First-principles data

Measurements on AgGaO2 (R-3m) find an optical gap of 2.38 eV (optical onset). M06-HF gives α-AgGaO2 [R-3m] a calculated band-gap energy of 10.0 eV.